ZrTiN2 (R-3m); PBE; formation energy -1.70 eV atom⁻¹
SrCu2N2 (P2/m), biaxially strained by +1.5% in the (010) plane; PBEsol; atomic volume 14.0 Å³/atom
hcp Au, biaxially strained by +1% in the (11-20) plane; PBE; perpendicular strain ε⊥ along the (11-20) normal -2.043 %
LiNbO3-type MgSiO3, uniaxial strain ∥ [0001]: +3%; MACE-MPA-0 (machine-learned potential); atomic volume 8.8 Å³/atom; vs measured: unstrained MgSiO3 (Pbca): volume = 10.40 Å³/atom (diffraction)
InGaAlAs3 (P3m1), +5.4% shear strain between [0001] and [11-20]; PBE; energy relative to the unstrained structure 6.855 meV per atom; shear stress τ 1.582 GPa
Mg4S2SeTe (P3m1), biaxially strained by -4.5% in the (0001) plane; PBE (remark: without LO-TO splitting); highest optical phonon frequency at Γ 398 cm⁻¹
CuCoNi2 (P-6m2); PET-OMat-S (machine-learned potential); elastic constant C44 59.79 GPa; VRH Poisson's ratio 0.314; longitudinal sound velocity vl (polycrystalline) 5.608 km s⁻¹; shear sound speed (polycrystalline) 2.919 km s⁻¹; elastic Debye temperature θD 436.7 K
RuIrCo2 (C2/m), uniaxial strain ∥ [010]: +0.8%; PBE; a-axis length 8.501 Å; b lattice parameter 2.659 Å; unit-cell edge length c 4.563 Å; D_calc 13.46 g/cm3; avg. NN distance rNN 2.583 Å; shortest center-to-vertex distance in the Co coordination polyhedron 2.579 Å
Na2Si2O5 (Ccc2); PBE; formation energy -2.52 eV atom⁻¹; vs measured: Na2Si2O5 (SOL-A): formation enthalpy = -590.36 kcal/mol (298 K)
rutile PdO2, pressure: 4 GPa; PBE; a-axis length 4.550 Å; unit-cell edge length c 3.193 Å; D_calc 6.955 g/cm3; avg. NN distance rNN 1.985 Å; shortest center-to-vertex distance in the O coordination polyhedron 1.985 Å; longest O bond length in the first coordination shell 2.016 Å; vs measured: PdO2 (P42/mnm) at ambient pressure: a = 4.483, c = 3.101 Å (powder); PdO2 (rutile, P42/mnm) at ambient pressure: density = 7.44 g/cm³ (powder, pycnometric)
BaBiO2Cl (Cmcm), biaxially strained by -1% in the (001) plane; PBE+D4; directional harmonic mean hole mass ⟨1/mh*⟩⁻¹ 2.381 m0
In2BAs3 (P3m1), +0.5% uniaxial strain along [0001]; PBEsol; a-axis length 3.989 Å; unit-cell edge length c 10.09 Å; D_calc 5.558 g/cm3; avg. NN distance rNN 2.358 Å; shortest center-to-vertex distance in the In coordination polyhedron 2.554 Å; longest In bond length in the first coordination shell 2.628 Å
Ni6AlBi (Pmm2); PET-OMat-S (machine-learned potential); lowest zone-center optical phonon frequency (negative if imaginary) 98.73 cm⁻¹
α-NaAlO2, biaxially strained by -1.2% in the (0001) plane; PBE; atomic volume 9.6 Å³/atom
CdSc2O4 (Fd-3m); PBE; formation energy -2.85 eV atom⁻¹
CsS2O6 (R-3m); HSEsol; theoretical min. direct gap 1.779 eV
Mo4Se3S5 (Cm), biaxially strained by -3.6% in the (100) plane; PBE+D3(BJ); theoretical band gap Eg 0.85 eV
high-temperature V3O5 (C2/c), -2% biaxial strain in the (001) plane; PBEsol; net spin moment 0.57 Bohr magnetons per atom
GeSiO4 (C2), uniaxial strain ∥ [100]: +0.75%; PBE (remark: doubtful); directional harmonic mean hole mass ⟨1/mh*⟩⁻¹ 4.409 m0
Pd; SevenNet-l3i5 (machine-learned potential); K0 166 GPa; vs measured: bulk modulus = 195 GPa
Na2NiVO4 (Imma); PBE+U; formation energy -1.98 eV atom⁻¹
YSc3Sb4 (R-3m); PET-OMAD-S (machine-learned potential); K0 67 GPa
LuCo3B2 (P6/mmm), fixed ScCo3B2 cell; WC; DOS near EF (about ±0.2 eV) 0.538 states/eV per atom; largest on-site spin moment 0.000 μB
Sn2CO6 (C2); HSEsol; theoretical min. direct gap 3.417 eV